MgCoPb in P4/nmm
functional: DFT-HSE06
remark: without LO-TO splitting
top zone-centre optical mode: 266 1/cm

KSbSeTe in R3m
functional: DFT (LDA)
heat of formation: -0.7 eV atom⁻¹

CH4N2O in P21212
functional: PBEsol+D3
directionally averaged hole effective mass (harmonic mean): 2.843 mₑ

Cd6SSe4Te in P3m1
functional: DFT-PBEsol
volume: 23 Å^3/atom

Sn3SeTe2 in P-3m1, +0.5% uniaxial strain along [0001]
functional: PET-OMAD-S (machine-learned potential)
remark: without LO-TO splitting
top zone-centre optical mode: 136 1/cm

FePd7 in Fm-3m
functional: DFT-PBEsol
lattice constant a: 7.704 angstrom
mass per unit volume: 11.63 g/cm^3
average nearest-neighbour interatomic distance: 2.724 angstrom
min. Fe–1NN distance: 2.724 angstrom
longest Fe–neighbour distance in the first coordination sphere: 2.724 angstrom

zinc-blende MgSe in F-43m
functional: PET-MAD-S 1.6 (machine-learned potential)
volume: 26 Å^3/atom

Mo3SSe5 in Cm
functional: GFN1-xTB (tight binding)
remark: doubtful: it relaxed to a cell whose proportions differ from the given one's by over 8%
calculated direct gap Eg,dir: 1.234 eV

RuCo7 in P-6m2
functional: DFT-r2SCAN
calculated E_gap: 0.0 eV

ordered MnSi0.5Ge0.5 in P21
functional: DFT (LDA)
total magnetic moment per atom: 0.4 μ_B/atom
lab value: MnSi0.5Ge0.5 (alloy, B20 cubic chiral, P213): saturation moment per atom = 0.5 μB (high-field magnetization)

In4As3 in R-3m, at a pressure of 4 GPa
functional: AM05
DOS within ~0.2 eV of EF: 0.438 states/eV per atom

trirutile CuTa2O6, under uniaxial strain of -4.5% in the [110] direction, other dimensions fixed
functional: DFT-r2SCAN
total magnetic moment per atom: 0.1 μ_B/atom

MgCdHg2Se4 in P3m1
functional: SOGGA
volume: 28 Å^3/atom

SrNiO3 in P63mc, under biaxial strain of -2.25% in the (11-20) plane, other dimensions fixed
functional: DFT-r2SCAN
calculated direct gap Eg,dir: 1.748 eV

FeSi-type RuSi in P213, +0.75% biaxial strain in the (111) plane
functional: MACE-MPA-0 (machine-learned potential)
volume: 13 Å^3/atom

MoAu3Ni in C2/c
functional: DFT-PBEsol
volume: 15 Å^3/atom

InAlO3 in R3c, (0001) biaxial strain, ε = -0.5%
functional: DFT-r2SCAN
static relative permittivity: 13

Y3NiCd2 in P-3m1
functional: MACE-MPA-0 (machine-learned potential)
volume: 24 Å^3/atom

GeH4 in I-43m, at a pressure of 1 GPa
functional: optB88-vdW
remark: doubtful
directionally averaged hole effective mass (harmonic mean): 0.899 mₑ

Ni7Ge in P-6m2
functional: DFT-r2SCAN
remark: doubtful
B0: 208 GPa

CoPtPd2Si5 in P3m1, +1.5% [0001] uniaxial strain
functional: DFT-PBEsol
volume: 15 Å^3/atom

Rb2UBr6 in Fm-3m, (001) biaxial strain, ε = +4.5%
functional: PBEsol+SOC
total magnetic moment per atom: 0.2 μ_B/atom

La4SbS7 in P-4m2, at the lattice parameters of La4AsS7
functional: DFT-HSE06
DOS within ~0.4 eV of EF: 0.173 states/eV per atom

Cd3SSe2 in P3m1
functional: HSE12
calculated E_gap: 1.9 eV